tetragonal Mg1 N2 Ta1 (I4_1/amd, tetragonal) was studied in r²SCAN, where its calculated band gap equals 0.00 eV.

Rb2NaSbF6 (Fm-3m) was studied in HSE06, where its calculated band gap equals 5.41 eV.

Within HSE06, monoclinic Li2 P2 S6 (C2/m, monoclinic) is found to have a calculated band gap of 2.84 eV.

Within HSE06, 3R-CuInO2 is found to have a calculated band gap of 1.73 eV.

Y6Cu3I25 (Cm) was studied in HSE06, where its calculated band gap equals 1.46 eV.

Within HSE06, tetragonal K2 Na1 O4 P1 (I-4, tetragonal) is found to have a calculated band gap of 6.03 eV.

Within PBEsol, cubic Ga1 Mg2 Zn1 (Fm-3m, cubic) is found to have a calculated band gap of 0.00 eV.

Within r2SCAN+rVV10, tetragonal Ba1 Sb2 Zn2 (I4/mmm, tetragonal) is found to have a calculated band gap of 0.00 eV.

Within HSE06, cubic O6 Ra2 Sm1 Ta1 (Fm-3m, cubic) (remark: 4f levels left out) is found to have a calculated band gap of 4.97 eV.

Within HSE06, monoclinic Ga1 O8 Sb2 Y1 (P2/c, monoclinic) is found to have a calculated band gap of 3.62 eV.

hexagonal As1 O4 Tl3 (P6_3, hexagonal) was studied in HSE06, where its calculated band gap equals 3.21 eV.

monoclinic Au2 P3 (C2/m, monoclinic) was studied in HSE06 with spin-orbit coupling, where its calculated band gap equals 0.00 eV.

In experiments on CoSbS (Pbca), the band gap is 0.69 eV (polycrystal, Arrhenius slope of the intrinsic resistivity above 700 K). costibite CoSbS (Pmn2_1, orthorhombic) was studied in PBE, where its calculated band gap equals 0.00 eV.

Within HSE06, rhombohedral Ag3 Cl1 S1 (R3, rhombohedral) is found to have a calculated band gap of 1.73 eV.

LaBr4O2(ClO2) (P-1) was studied in HSE06, where its calculated band gap equals 2.41 eV.

hexagonal Rh3 Zr5 (P6_3/mcm, hexagonal) was studied in r²SCAN, where its calculated band gap equals 0.00 eV.

RbSb(CO3)F2 (P1) was studied in GW (G0W0 from r2SCAN), where its calculated band gap equals 7.22 eV.

Pb3Te2Se (P-3m1) was studied in HSE06, where its calculated band gap equals 0.99 eV.

Experiment gives ZnIn2Se4 (I-4) a band gap of 1.82 eV (defect chalcopyrite, photoelectric). defect chalcopyrite ZnIn2Se4 was studied in r²SCAN, where its calculated band gap equals 1.50 eV.

rhombohedral La1 Li1 S2 (R-3m, rhombohedral) was studied in G0W0 with spin-orbit coupling, where its calculated band gap equals 3.34 eV.

defect chalcopyrite HgAl2Se4 (I-4) was studied in r²SCAN, where its calculated band gap equals 1.94 eV.

rhombohedral B2 K1 O6 Sb1 (R-3, rhombohedral) was studied in HSE06, where its calculated band gap equals 5.49 eV.

monoclinic H1 Na1 Se1 (P2_1/m, monoclinic) was studied in rev-vdW-DF2, where its calculated band gap equals 2.42 eV.

Within HSE06, triclinic Ba2 Na2 O2 S4 U1 (P-1, triclinic) is found to have a calculated band gap of 2.55 eV.